Computed values

compound & space group & functional & theoretical band gap [eV] & expt. \\
\hline
cubic Co$_2$TiGe & Fm-3m & r2SCAN & 0.00 & - \\
TaRh & P4/mmm & r2SCAN & 0.00 & TaRh (phase not stated): band gap 0 eV (a metal, no gap) \\
TlGa2(BO3)3 & P-3c1 & DD-r²SCANH with spin-orbit coupling & 5.29 & - \\
trigonal Ba$_3$Ta$_2$VO$_9$ & P-3m1 & HSE06 & 1.79 & - \\
rhombohedral BiAlF$_6$ & R-3 & HSE06 & 6.92 & - \\
cubic LiAg$_3$O$_4$ & Pm-3n & r2SCAN & 0.00 & - \\
LiAgAlBS4 & I-4 & HSE06 & 3.36 & - \\
monoclinic Ni$_3$Ga$_5$GeSe$_{12}$ & Cm & r²SCAN+rVV10 & 0.06 & - \\
Ba5Sc6O14 & Cmc21 & HSE06 & 5.06 & - \\
tetragonal Ag$_4$TeSe$_5$ & I4/m & HSE06 & 0.00 & - \\
Zn9Se8Cl2 & P-4m2 & r²SCAN+rVV10 & 2.02 & - \\
orthorhombic LaAg$_2$GaS$_4$ & I222 & DD-r²SCANH with spin-orbit coupling & 1.32 & - \\
monoclinic ScWN$_3$ & C2/c & HSE06 & 2.90 & - \\
orthorhombic InSnI$_3$ & Pnma & HSE06 & 2.37 & - \\
dolomite-type MgSn(BO$_3$)$_2$ & - & DD-r²SCANH with spin-orbit coupling & 7.70 & - \\
tetragonal Ag$_5$InTe$_4$ & P-42m & HSE06 & 0.00 & - \\
hexagonal W$_2$TeSe$_3$ & P-6m2 & HSE06 & 1.18 & - \\
tetragonal ZnSnSb$_2$ (zinc tin antimonide) & I-42d & HSE06+D3 & 0.78 & band gap 0.4 eV (chalcopyrite) \\
monoclinic Rb$_2$NiTe$_2$ & C2/m & HSE06 & 1.44 & - \\
marcasite lithium superoxide & Pnnm & r2SCAN & 0.39 & - \\
monoclinic TlBi$_5$B$_{10}$O$_{24}$ & P2$_1$ & HSE06+D3 & 3.42 & - \\
K2ZrO2(O2) & C2/c & HSE06 & 5.36 & - \\
orthorhombic Ba$_2$Sr$_2$GeTe$_2$ & Fdd2 & r²SCANh & 1.47 & - \\
monoclinic Ba$_{32}$Y$_{16}$CuO$_{48}$F$_{15}$ & Cm & r2SCAN & 3.12 & - \\
trigonal Cd$_3$I$_5$ & P3m1 & HSE06 & 2.62 & - \\
orthorhombic ZnSiP$_2$ (zinc silicon phosphide) & Pna2$_1$ & HSE06 & 2.24 & ZnSiP2 (chalcopyrite, I-42d): band gap 2.07 eV \\
monoclinic K$_5$AgPb$_3$I$_{12}$ & Pm & r2SCAN & 3.30 & - \\
triclinic Sc$_2$Si$_2$O$_7$ (scandium disilicate) & P-1 & r2SCAN & 4.50 & - \\
orthorhombic Rb$_3$Mg$_3$H$_2$Br$_7$ & Cmcm & r²SCAN+rVV10 & 4.65 & - \\
zincblende zinc telluride & - & DD-r²SCANH with spin-orbit coupling & 2.20 & band gap 2.26 eV \\
o-MgB$_{12}$C$_2$ & - & r²SCAN+rVV10 & 2.38 & - \\
tetragonal AgBO$_2$ (silver metaborate) & I-42d & HSE06+D3 & 2.93 & - \\